PBEsol run on hexagonal PbHgCa (space group P63/mmc, hexagonal) finished: average volume per atom = 27 Å3/atom [measured: volume 25.62 Å³/atom (diffraction)]
r²SCAN+rVV10 run on orthorhombic Ni5Cr (space group Cmmm, orthorhombic) finished: average volume per atom = 11 Å3/atom
r²SCAN+rVV10 run on orthorhombic BiSbSe3 finished: average volume per atom = 28 Å3/atom
r2SCAN run on orthorhombic MnNb36Si23 (space group Pmm2, orthorhombic) finished: average volume per atom = 16 Å3/atom
r2SCAN run on tetragonal Zn5AgCu4 (space group P4/mmm, tetragonal) finished: average volume per atom = 13 Å3/atom
r²SCAN+rVV10 run on monoclinic Ca4Tl3O9 (space group C2/m, monoclinic) finished: average volume per atom = 14 Å3/atom
HSE06 run on orthorhombic Ga6Ra5O14 (space group Cmc21, orthorhombic) finished: average volume per atom = 17 Å3/atom
r2SCAN run on monoclinic Sc6BiS3 (space group P21/m, monoclinic) finished: average volume per atom = 21 Å3/atom
r2SCAN run on Lu2S3 (space group Fddd), no spin finished: average volume per atom = 24 Å3/atom
r2SCAN run on Zr2B (space group P-6m2) finished: average volume per atom = 17 Å3/atom
revTPSS run on HfN (space group P63/mmc) finished: average volume per atom = 12 Å3/atom [measured: HfN (Fm-3m): volume 11.53 Å³/atom (diffraction)]
r2SCAN run on hexagonal AlPtU (space group P-62m, hexagonal) finished: average volume per atom = 20 Å3/atom
r²SCAN+rVV10 run on orthorhombic VBiCa2O6 (space group Cmc21, orthorhombic) finished: average volume per atom = 14 Å3/atom
r²SCAN+rVV10 run on perovskite neodymium scandate finished: average volume per atom = 13 Å3/atom [measured: volume 12.91 Å³/atom (diffraction)]
r²SCAN+U run on wolframite-type ferric vanadate finished: average volume per atom = 10 Å3/atom [measured: FeVO4 (Cmcm): volume 11.86 Å³/atom (diffraction)]
r²SCAN+rVV10 run on OsIn32As7P24 (space group P2) finished: average volume per atom = 26 Å3/atom